First-principles data

rhombohedral Ca₂AuO₂I [R3̄m, rhombohedral], +1.5% isotropic strain within the (101̄0) plane by DFT-r2SCAN → strain normal to the (10-10) plane -1.155 %
orthorhombic PbSi₅Ge₆ [C222, orthorhombic] by DFT-r2SCAN → calculated band gap 0.42 eV
rhombohedral PbIn₂SnO₆ [R3̄, rhombohedral], pressurized to 1.5 GPa by DFT-PBEsol → electron effective mass 0.28 m_e
orthorhombic HfTiNb₂Si₄ [Pmmm, orthorhombic] by optB88-vdW → density of states within about 0.2 eV of the Fermi level 0.526 states/eV per atom
CoNi3 [Pmmn] by EAM (force field) → shear modulus (Hill average) 72.15 GPa, Young's modulus (Hill average) 189.0 GPa, Poisson's ratio (Hill average) 0.310, longitudinal speed of sound in a polycrystal 5.438 km/s, transverse speed of sound in a polycrystal 2.854 km/s, elastic Debye temperature 427.1 K
CO2 [Pbcn] by optB86b-vdW (remark: without LO-TO splitting) → highest zone-center phonon 2360 cm-1 [experimental value: CO2 (alpha-CO2 (cubic), Pa-3): highest zone-centre phonon = 2344 cm⁻¹ (film, 65 K, infrared transmission spectroscopy)]
orthorhombic C₄H₁₂Si [Pnma, orthorhombic], pressurized to 2 GPa by r2SCAN+D4 → hole mass (harmonic mean over directions) 1.654 m_e
orthorhombic BeSiP₂ [Amm2, orthorhombic] by DFT-r2SCAN → volume 16.7 Å³/atom
cubic Cr₃Mo₅ [Im3̄m, cubic] by DFT-r2SCAN → volume 14.1 Å³/atom
cubic Mg₆PbO₈ [Fm3̄m, cubic] by DFT-r2SCAN (remark: doubtful) → hole mass (harmonic mean over directions) 1.470 m_e
PbCrF6 [R-3m] by BEEF-vdW → volume 13.9 Å³/atom
CH3N3O2Se [P-1], at 2 GPa by r2SCAN+D4 → volume 10.6 Å³/atom
C15 TaV2 [Fd-3m] by DFT-HSE06 → calculated band gap 0.00 eV [experimental value: band gap = 0 eV (C-15, a metal, no gap)]
monoclinic C₅Cl₃MnO₅Sn [P2₁/c, monoclinic], +1% isotropic strain within the (001) plane by r2SCAN+rVV10 → longest distance from Mn to its first shell of neighbours 1.855 Å
SrAl2ZrO6 [R32] by QSGW → calculated band gap 6.43 eV
Li2Sn2Se3 [C2/m] by DFT-PBEsol → volume 23.4 Å³/atom
monoclinic Mg₂SOCl₂ [C2, monoclinic] by rev-vdW-DF2 (remark: doubtful) → hole mass (harmonic mean over directions) 1.318 m_e
monoclinic CrCo₂Te₄ [C2/m, monoclinic] by BLYP (remark: doubtful: it includes the strain energy of another functional's geometry) → formation energy 0.17 eV/atom
monoclinic C₅H₅Cl₃Ti [P2₁/m, monoclinic], pressurized to 0.5 GPa by r2SCAN+D3(BJ) → longest distance from Ti to its first shell of neighbours 2.346 Å, change in volume -4.067 %
monoclinic KIn₂GaI₄ [P2/m, monoclinic] by DFT-r2SCAN → bulk modulus 15 GPa
tetragonal Pd₇In [I4/mmm, tetragonal], uniaxial strain ∥ [001]: -1.5% by DFT-PBEsol (remark: doubtful) → energy relative to the unstrained cell 0.932 meV/atom
tetragonal SrPbW₂Se₈ [I4̄, tetragonal] by PBE0 → calculated band gap 1.86 eV
orthorhombic TaFeNi₂ [Amm2, orthorhombic] by PET-OMat-S (machine-learned potential) → formation energy -0.24 eV/atom
monoclinic Nd₂MnIr₂ [C2/m, monoclinic], fixed La₂MnIr₂ cell by DFT-PBEsol → density of states within about 0.4 eV of the Fermi level 2.798 states/eV per atom, spin polarisation near the Fermi level 75.34 %, largest spin moment on one atom 3.292 μB